We ran r2SCAN meta-GGA on Be2Cd3SSe4 (space group I-4m2) and found that its lowest optical phonon at the zone centre (negative if imaginary) is 26.28 cm⁻¹.
When Ru3RhCo6 (space group P3m1, no. 156) is calculated with MACE-MPA-0 (machine-learned potential), the lowest optical phonon at the zone centre (negative if imaginary) is 43.84 cm⁻¹.
We ran PET-MAD-S 1.6 (machine-learned potential) on Ir7Zn (space group Fm-3m, no. 225) and found that its lowest optical phonon at the zone centre (negative if imaginary) is 81.91 cm⁻¹.
We ran PET-OMat-S (machine-learned potential) on Sc2MnS (space group Cmcm, no. 63) (remark: doubtful: it relaxed to a cell whose proportions differ from the given one's by over 8%) and found that its lowest optical phonon at the zone centre (negative if imaginary) is 92.09 cm⁻¹.
When Sc5SnTe4 (space group I4/m, no. 87) is calculated with PET-OMat-S (machine-learned potential), the lowest optical phonon at the zone centre (negative if imaginary) is 42.37 cm⁻¹.
When MgPbSe2 (space group P4/mmm, no. 123) is calculated with GGA-PBEsol, the lowest optical phonon at the zone centre (negative if imaginary) is 44.68 cm⁻¹.
We ran r2SCAN meta-GGA on HgMg3S4 (space group R3m, no. 160) and found that its lowest optical phonon at the zone centre (negative if imaginary) is 30.28 cm⁻¹.
Measurements on unstrained Tl2SnCl6 (Fm-3m) find a refractive index of 1.886 (powder, at 589 nm, grain immersion in white light). When Tl2SnCl6 (space group Fm-3m, no. 225) (+0.75% (001) biaxial strain) is calculated with GGA-PBEsol, the lowest optical phonon at the zone centre (negative if imaginary) is -30.45 cm⁻¹, the mean electronic relative permittivity is 4.023 and the long-wavelength refractive index (mean over directions) is 2.006.